Computed values

## bct tin (I4/mmm)
PBEsol results
elastic stiffness constant C$_{13}$: 52.49 GPa
elastic stiffness constant C$_{33}$: 76.76 GPa
elastic stiffness constant C$_{44}$: 14.14 GPa
VRH Poisson's ratio: 0.391
polycrystalline longitudinal sound velocity: 3.126 km/s
shear sound speed (polycrystalline): 1.320 km/s
experimental value: Sn (I41/amd): Poisson's ratio = 0.36, longitudinal speed of sound = 3.32 km/s (293 K, isotropic solid), transverse speed of sound = 1.67 km/s (293 K, isotropic solid)

## WP (P-6m2)
r2SCAN results
elastic stiffness constant C$_{13}$: 173.8 GPa
elastic stiffness constant C$_{33}$: 557.0 GPa
elastic stiffness constant C$_{44}$: 186.4 GPa
VRH Poisson's ratio: 0.244
polycrystalline longitudinal sound velocity: 6.129 km/s
shear sound speed (polycrystalline): 3.566 km/s

## CdS (P63mc), on the lattice of CdSe
PBE results
elastic stiffness constant C$_{13}$: 12.39 GPa
elastic stiffness constant C$_{33}$: 55.81 GPa
elastic stiffness constant C$_{44}$: 16.14 GPa
VRH Poisson's ratio: 0.230
polycrystalline longitudinal sound velocity: 3.580 km/s
shear sound speed (polycrystalline): 2.119 km/s
experimental value: unstrained CdS (P63mc): Poisson's ratio = 0.364 (isotropic average of measured elastic constants); unstrained CdS (hexagonal, class 6mm, P63mc): C33 = 93.8 GPa; unstrained CdS (wurtzite, P63mc): C13 = 48 GPa (single crystal, isothermal, static bending and torsion), C44 = 14.58 GPa (single crystal, 300 K, adiabatic), longitudinal speed of sound = 4.24 km/s, transverse speed of sound = 1.84 km/s

## Al$_{3}$P$_{2}$As (P3m1)
LDA results
elastic stiffness constant C$_{13}$: 45.84 GPa
elastic stiffness constant C$_{33}$: 163.8 GPa
elastic stiffness constant C$_{44}$: 39.70 GPa
VRH Poisson's ratio: 0.275
empirical Vickers hardness estimate: 6.815 GPa
polycrystalline longitudinal sound velocity: 7.087 km/s

## MgCdSn2O6 (R3)
PBEsol results
elastic stiffness constant C$_{13}$: 84.45 GPa
elastic stiffness constant C$_{33}$: 186.6 GPa
elastic stiffness constant C$_{44}$: 48.90 GPa
VRH Poisson's ratio: 0.315
polycrystalline longitudinal sound velocity: 5.927 km/s
shear sound speed (polycrystalline): 3.081 km/s

## HgPbSSe (P4/mmm)
PBEsol results
elastic stiffness constant C$_{13}$: 36.46 GPa
elastic stiffness constant C$_{33}$: 137.8 GPa
elastic stiffness constant C$_{44}$: 16.18 GPa
VRH Poisson's ratio: 0.332
polycrystalline longitudinal sound velocity: 3.233 km/s
shear sound speed (polycrystalline): 1.621 km/s

## MgSrS$_{2}$ (R$\bar{3}$m)
PBE results
elastic stiffness constant C$_{13}$: 36.16 GPa
elastic stiffness constant C$_{33}$: 109.2 GPa
elastic stiffness constant C$_{44}$: 37.05 GPa

## GeSi$_{7}$C$_{8}$ (P3m1)
GFN1-xTB (tight binding) results
elastic stiffness constant C$_{13}$: 82.82 GPa
elastic stiffness constant C$_{33}$: 441.0 GPa
elastic stiffness constant C$_{44}$: 110.9 GPa
VRH Poisson's ratio: 0.230
empirical Vickers hardness estimate: 19.83 GPa
polycrystalline longitudinal sound velocity: 10.62 km/s

## Li2TaNbO6 (R-3)
PBE results
elastic stiffness constant C$_{13}$: 97.88 GPa
elastic stiffness constant C$_{33}$: 275.5 GPa
elastic stiffness constant C$_{44}$: 110.9 GPa
VRH Poisson's ratio: 0.220
polycrystalline longitudinal sound velocity: 6.840 km/s
shear sound speed (polycrystalline): 4.097 km/s

## GaBP$_{2}$ (P3m1)
revPBE results
elastic stiffness constant C$_{13}$: 36.87 GPa
elastic stiffness constant C$_{33}$: 282.0 GPa
elastic stiffness constant C$_{44}$: 61.52 GPa
VRH Poisson's ratio: 0.203
empirical Vickers hardness estimate: 11.06 GPa
polycrystalline longitudinal sound velocity: 7.417 km/s

## Sn$_{2}$CGe (P$\bar{4}$m2)
PBE results
elastic stiffness constant C$_{13}$: 48.91 GPa
elastic stiffness constant C$_{33}$: 107.9 GPa
elastic stiffness constant C$_{44}$: 48.26 GPa

## AlGa$_{2}$LuO$_{6}$ (R3)
r2SCAN results
elastic stiffness constant C$_{13}$: 109.7 GPa
elastic stiffness constant C$_{33}$: 292.7 GPa
elastic stiffness constant C$_{44}$: 83.42 GPa
VRH Poisson's ratio: 0.302
polycrystalline longitudinal sound velocity: 6.696 km/s
shear sound speed (polycrystalline): 3.567 km/s

## tantalum nitride (P6$_{3}$mc)
PBE results
elastic stiffness constant C$_{13}$: 205.4 GPa
elastic stiffness constant C$_{33}$: 518.8 GPa
elastic stiffness constant C$_{44}$: 52.22 GPa
VRH Poisson's ratio: 0.370
polycrystalline longitudinal sound velocity: 5.272 km/s
shear sound speed (polycrystalline): 2.391 km/s

## InAlO3 (R3c)
PBE results
elastic stiffness constant C$_{13}$: 81.37 GPa
elastic stiffness constant C$_{33}$: 239.6 GPa
elastic stiffness constant C$_{44}$: 84.02 GPa
VRH Poisson's ratio: 0.263
polycrystalline longitudinal sound velocity: 7.006 km/s
shear sound speed (polycrystalline): 3.974 km/s

## niobium disulfide (P$\bar{3}$m1)
rev-vdW-DF2 results
elastic stiffness constant C$_{13}$: 13.28 GPa
elastic stiffness constant C$_{33}$: 55.65 GPa
elastic stiffness constant C$_{44}$: 18.63 GPa
VRH Poisson's ratio: 0.209

## ZrSSe (P3m1)
PBE+D3(BJ) results
elastic stiffness constant C$_{13}$: 9.85 GPa
elastic stiffness constant C$_{33}$: 49.22 GPa
elastic stiffness constant C$_{44}$: 14.00 GPa
VRH Poisson's ratio: 0.214

## MgCd3S2Se2 (P3m1)
PBEsol results
elastic stiffness constant C$_{13}$: 39.48 GPa
elastic stiffness constant C$_{33}$: 87.61 GPa
elastic stiffness constant C$_{44}$: 13.91 GPa
VRH Poisson's ratio: 0.366
polycrystalline longitudinal sound velocity: 4.039 km/s
shear sound speed (polycrystalline): 1.858 km/s

## CaHgC2O6 (R-3)
PBEsol results
elastic stiffness constant C$_{13}$: 65.22 GPa
elastic stiffness constant C$_{33}$: 80.27 GPa
elastic stiffness constant C$_{44}$: 21.73 GPa
VRH Poisson's ratio: 0.382
polycrystalline longitudinal sound velocity: 4.800 km/s
shear sound speed (polycrystalline): 2.096 km/s

## zirconium nitride (P$\bar{6}$m2)
PBE results
elastic stiffness constant C$_{13}$: 78.83 GPa
elastic stiffness constant C$_{33}$: 606.6 GPa
elastic stiffness constant C$_{44}$: 67.86 GPa

## hcp indium
PBEsol results
elastic stiffness constant C$_{13}$: 38.35 GPa
elastic stiffness constant C$_{33}$: 62.89 GPa
elastic stiffness constant C$_{44}$: 4.21 GPa
VRH Poisson's ratio: 0.454
polycrystalline longitudinal sound velocity: 2.560 km/s
shear sound speed (polycrystalline): 0.743 km/s
experimental value: In (A6 (tetragonal), I4/mmm): transverse speed of sound = 0.71 km/s; In (I4/mmm): Poisson's ratio = 0.45 (cast); In (tetragonal, I4/mmm): longitudinal speed of sound = 2460 m/s (293 K)

## SnVSe$_{4}$ (P$\bar{3}$m1)
PBE+D3(BJ) results
elastic stiffness constant C$_{13}$: 24.56 GPa
elastic stiffness constant C$_{33}$: 43.40 GPa
elastic stiffness constant C$_{44}$: 11.79 GPa
maximum atom-resolved spin moment: 1.250 Bohr magnetons

## SrLi$_{4}$Se$_{2}$I$_{2}$ (P4/mmm)
PBE+D3 results
elastic stiffness constant C$_{13}$: 16.41 GPa
elastic stiffness constant C$_{33}$: 34.94 GPa
elastic stiffness constant C$_{44}$: 8.40 GPa
VRH Poisson's ratio: 0.303
polycrystalline longitudinal sound velocity: 3.377 km/s
shear sound speed (polycrystalline): 1.796 km/s

## PtSnS$_{4}$ (P$\bar{3}$m1)
PBE+D3(BJ) results
elastic stiffness constant C$_{13}$: 23.12 GPa
elastic stiffness constant C$_{33}$: 30.76 GPa
elastic stiffness constant C$_{44}$: 16.72 GPa
VRH Poisson's ratio: 0.237

## CaGa2Se4 (I-4)
PW91 results
elastic stiffness constant C$_{13}$: 21.51 GPa
elastic stiffness constant C$_{33}$: 23.40 GPa
elastic stiffness constant C$_{44}$: 15.85 GPa
VRH Poisson's ratio: 0.291
polycrystalline longitudinal sound velocity: 3.205 km/s
shear sound speed (polycrystalline): 1.741 km/s

## GaInS$_{2}$ (P$\bar{6}$m2)
PBE+D3 results
elastic stiffness constant C$_{13}$: 13.28 GPa
elastic stiffness constant C$_{33}$: 49.90 GPa
elastic stiffness constant C$_{44}$: 11.76 GPa
VRH Poisson's ratio: 0.259

## SnHfSr$_{2}$O$_{6}$ (P4/m)
PBEsol results
elastic stiffness constant C$_{13}$: 100.1 GPa
elastic stiffness constant C$_{33}$: 340.9 GPa
elastic stiffness constant C$_{44}$: 93.17 GPa
VRH Poisson's ratio: 0.250
polycrystalline longitudinal sound velocity: 6.407 km/s
shear sound speed (polycrystalline): 3.698 km/s

## AlScP$_{2}$ (P3m1)
PBE results
elastic stiffness constant C$_{13}$: 54.78 GPa
elastic stiffness constant C$_{33}$: 104.2 GPa
elastic stiffness constant C$_{44}$: 11.08 GPa
VRH Poisson's ratio: 0.382
polycrystalline longitudinal sound velocity: 6.263 km/s
shear sound speed (polycrystalline): 2.736 km/s

## Al$_{2}$AsSb (R3m)
PBE results
elastic stiffness constant C$_{13}$: 28.71 GPa
elastic stiffness constant C$_{33}$: 115.0 GPa
elastic stiffness constant C$_{44}$: 29.37 GPa

## AlGaIn2P4 (P-4m2)
PBE results
elastic stiffness constant C$_{13}$: 51.36 GPa
elastic stiffness constant C$_{33}$: 103.7 GPa
elastic stiffness constant C$_{44}$: 49.72 GPa
VRH Poisson's ratio: 0.264
empirical Vickers hardness estimate: 5.838 GPa
polycrystalline longitudinal sound velocity: 5.500 km/s

## LiInS2 (P3m1)
PBEsol results
elastic stiffness constant C$_{13}$: 19.99 GPa
elastic stiffness constant C$_{33}$: 49.59 GPa
elastic stiffness constant C$_{44}$: 10.12 GPa

## Sn$_{2}$ZnNi (P$\bar{3}$m1)
PBE results
elastic stiffness constant C$_{13}$: 43.15 GPa
elastic stiffness constant C$_{33}$: 133.2 GPa
elastic stiffness constant C$_{44}$: 38.16 GPa
VRH Poisson's ratio: 0.300
polycrystalline longitudinal sound velocity: 3.927 km/s
shear sound speed (polycrystalline): 2.099 km/s

## AlGaIn2S6 (P-6m2)
PBEsol results
elastic stiffness constant C$_{13}$: 48.34 GPa
elastic stiffness constant C$_{33}$: 152.5 GPa
elastic stiffness constant C$_{44}$: 40.07 GPa
VRH Poisson's ratio: 0.338
polycrystalline longitudinal sound velocity: 5.429 km/s
shear sound speed (polycrystalline): 2.686 km/s